TaCoO₄ [I4₁md, No. 109] by a Pourbaix diagram (r2SCAN+U, with tabulated energies of ions and oxides) => largest share of its atoms other than O and H that dissolve or leave as gas at pH 0 from 1.23 to 1.8 V 50 %, volume of the solids with oxygen that it turns into where it is least stable at pH 0 from 1.23 to 1.8 V, over its own 0.6, largest driving force to decompose in water at pH 0 from 1.23 to 1.8 V 0.17 eV per atom
HeCoF₃ [P4/mbm, No. 127] by r2SCAN+U => net moment 0.0 μB per atom
BeNi₄H₃ [I4mm, No. 107] by DFT-r2SCAN => volume 7 Å³ per atom
Hf2B2C [R-3m] by DFT-PBE => volume 11 Å³ per atom
NbTaLi₂O₄ [C2, No. 5], nonmagnetic calculation by DFT-r2SCAN => volume 9 Å³ per atom
BaCsCl₃ [P2₁3, No. 198] by DFT-PBE => net moment 0.0 μB per atom
Mg9S8F2 [P-4m2] by DFT-PBE => density 2.49 g/cm³, energy above competing phases 39 meV/atom, cohesive energy 3.85 eV/atom
quaternary Heusler AlCrVTi by r2SCAN+rVV10 => volume 15 Å³ per atom
FeCa₂O₄ [P2₁/c, No. 14], double counting: following, kelvin: 600 by PBEsol+DMFT at 600 K, paramagnetic => gap of the paramagnet by DMFT 0.0 eV, paramagnet's largest lasting local moment along one axis by DMFT 3.7 μB, largest instantaneous local moment along one axis by DMFT 3.88 μB
RhNaK₂Cl₆ [P3̄m1, No. 164] by HSEsol => volume 27 Å³ per atom
BiAcBa₂O₆ [R3̄, No. 148] by DFT-r2SCAN => density 7.57 g/cm³, energy above competing phases -41 meV/atom, cohesive energy 5.25 eV/atom
K3Ag3As2 [I-43m] by DFT-HSE06 => calculated least direct gap 0.94 eV
Si₂As₂Te [Cmc2₁, No. 36] by DFT-r2SCAN => density 4.35 g/cm³, cohesive energy 3.51 eV/atom
PdCoRb₂Cl₆ [P3̄m1, No. 164] by r2SCAN+U+rVV10 => net moment 0.0 μB per atom
GeIrSe₃ [R3̄, No. 148] by vdW-DF3-opt2 => density 7.68 g/cm³, energy above competing phases 96 meV/atom
lithium aluminum disulfide [I4̄2d, No. 122] by r2SCAN+rVV10 => density 2.08 g/cm³, energy above competing phases -75 meV/atom, cohesive energy 4.35 eV/atom
half-Heusler MgLiSb by DFT-r2SCAN => volume 24 Å³ per atom
LiMgRhCl6 [P2/m], element: Li by DFT-r2SCAN => mean binding energy of the Li 4.56 eV per atom, mean voltage for removing all the Li 4.56 V, swelling with the Li, against the emptied crystal 3.8 %, energy above rivals with all the Li removed 69 meV per atom, mean voltage of taking out all its Li 4.56 V
Hf2Zr3Sn3 [P63/mcm] by DFT-r2SCAN => density 9.15 g/cm³, energy above competing phases -14 meV/atom, cohesive energy 5.51 eV/atom, states at Fermi level 0.48 per eV per atom
zircon-type ZrSiO₄ by diffusion Monte Carlo on cohesion (with LDA's fixed nodes) => cohesive energy by diffusion Monte Carlo 7.12 eV per atom
V₃GeC [Cmcm, No. 63] by DFT-r2SCAN => net moment 0.0 μB per atom
α-manganese monotelluride by DFT-HSE06 => density 6.05 g/cm³ [measured: density 6 g/cm³ (hexagonal, 298 K)]
In₂Eu [Cmmm, No. 65] by DFT-PBE => calculated band gap 0.0 eV
ZnPd₂As [Cmcm, No. 63] by DFT-r2SCAN => energy of formation -0.4 eV per atom